Computed values

Zn2SiO4 phase II, Na_{Si}, 1 in 6 by DFT-HSE06 -> calculated largest energy gap near the Fermi level 2.108 eV, calculated occupied-unoccupied gap 0.000 eV, total magnetic moment per cell 3 μB, largest atomic spin magnetic moment 0.621 μB; vs observed: undoped Zn2SiO4 (willemite, R-3): band gap 5.4 eV
Ca3MnNiO6 [R-3c] by HSEsol (remark: not the ground state) -> calculated largest energy gap near the Fermi level 4.052 eV, calculated occupied-unoccupied gap 4.052 eV, largest atomic spin magnetic moment 2.712 μB; vs observed: ordered moment 2.2 μB (for Mn, neutron powder diffraction)
Ga2Al6As5Sb3 [Cm] by r2SCANh -> calculated largest energy gap near the Fermi level 0.936 eV, calculated occupied-unoccupied gap 0.936 eV
cubic TiS2, Hf_{Ti}, 1 in 16 by HISS -> calculated largest energy gap near the Fermi level 0.611 eV, calculated occupied-unoccupied gap 0.611 eV; vs observed: undoped TiS2 (C6, P-3m1): optical gap 0.7 eV (298 K, Ti1+xS2, x near 0)
Ga4Al2AsSb5 [P1], neutral Ga vacancy (site 2 of 4), 36-atom cell by HLE16 -> calculated largest energy gap near the Fermi level 0.547 eV, calculated occupied-unoccupied gap 0.000 eV
CdZn4Se2Te3 [Cm], Sb_{Te} (site 1 of 3), 16.7% Sb by DFT-HSE06 -> calculated largest energy gap near the Fermi level 1.059 eV, calculated occupied-unoccupied gap 0.000 eV
chalcopyrite AgAlSe2, C_{Se}, 1 in 16 by HISS -> calculated largest energy gap near the Fermi level 1.584 eV, calculated occupied-unoccupied gap 1.064 eV; vs observed: undoped AgAlSe2 (I-42d): band gap 2.55 eV
Ca2PbBr6, Cl substituting for Br (next to 1 Ca and 2 Pb) in a sheet, 1 in 18 by DFT-HSE06 -> calculated largest energy gap near the Fermi level 4.532 eV, calculated occupied-unoccupied gap 4.532 eV
monoclinic InVO4 [C2/m] by HLE17 -> calculated largest energy gap near the Fermi level 3.071 eV, calculated occupied-unoccupied gap 3.071 eV
ordered Sc0.625In0.375N [Cmmm], neutral F_{i}, 32-atom cell by DFT-PBEsol -> calculated largest energy gap near the Fermi level 1.305 eV, calculated occupied-unoccupied gap 0.000 eV
Cs2ScCl5 [P4/mmm], Zr_{Sc}, 1 in 4 by DFT-PBEsol -> calculated largest energy gap near the Fermi level 3.295 eV, calculated occupied-unoccupied gap 0.000 eV
Rb3TeF [Pm-3m], As_{Te}, 1 in 7 by DFT-HSE06 -> calculated largest energy gap near the Fermi level 1.837 eV, calculated occupied-unoccupied gap 0.000 eV, total magnetic moment per cell 1 μB, largest atomic spin magnetic moment 0.807 μB
ZnN6 [P1] by M06-SX -> calculated largest energy gap near the Fermi level 5.507 eV, calculated occupied-unoccupied gap 5.507 eV
HfS3 [P2_1/m], Te_{Hf}, 25% Te by DD-r2SCANH+SOC (remark: doubtful: the cells may differ in a second way, such as a distortion that only some of them made, so their differences needn't come from the stated change) -> calculated largest energy gap near the Fermi level 1.999 eV, calculated occupied-unoccupied gap 1.999 eV; vs observed: undoped HfS3 (P21/m): band gap 1.95 eV
MgAl2O4 [Cmcm], Na_{Al}, 8.33% Na by MS1 -> calculated largest energy gap near the Fermi level 5.396 eV, calculated occupied-unoccupied gap 0.170 eV
HCoOCl [P6_3mc], Fe_{Co}, 5.56% Fe by optPBE-vdW -> calculated largest energy gap near the Fermi level 0.448 eV, calculated occupied-unoccupied gap 0.000 eV
Cs2U2O7 [C2/m] by HSE06+SOC -> calculated largest energy gap near the Fermi level 2.859 eV, calculated occupied-unoccupied gap 2.859 eV
InGa2AlAs4 [Amm2] by HISS -> calculated largest energy gap near the Fermi level 1.564 eV, calculated occupied-unoccupied gap 1.564 eV
BaSeS [Cmcm], neutral V_{Se}, 30-atom cell by r2SCANh -> calculated largest energy gap near the Fermi level 2.187 eV, calculated occupied-unoccupied gap 2.187 eV
FeSO4 [Pnma], neutral Li interstitial, 48-atom cell by DFT-HSE06 -> calculated largest energy gap near the Fermi level 2.020 eV, calculated occupied-unoccupied gap 0.102 eV, total magnetic moment per cell 31 μB, largest atomic spin magnetic moment 3.555 μB
Cd6SSe4Te [Cm], neutral Cd vacancy (site 5 of 6), 36-atom cell by DFT-r2SCAN -> calculated largest energy gap near the Fermi level 1.097 eV, calculated occupied-unoccupied gap 0.000 eV
Sn2Ge3STe4 [Cm], Ga_{Ge} (6-fold site), 1 in 9 by DFT-HSE06 -> calculated largest energy gap near the Fermi level 0.594 eV, calculated occupied-unoccupied gap 0.000 eV
Cu2CrGaO4 [C2/m], Pb_{Cu}, 1 in 8 by r2SCAN+rVV10 (remark: doubtful) -> calculated largest energy gap near the Fermi level 0.355 eV; vs observed: CuGa0.5Cr0.5O2 (alloy, rhombohedral delafossite, R-3m): band gap 2.86 eV (film, 10 K, UV-Vis transmittance)
tetradymite-type Sb2SeTe2 by DFT-HSE06 -> calculated largest energy gap near the Fermi level 0.430 eV, calculated occupied-unoccupied gap 0.430 eV; vs observed: band gap 0.34 eV (296 K, optical transmission)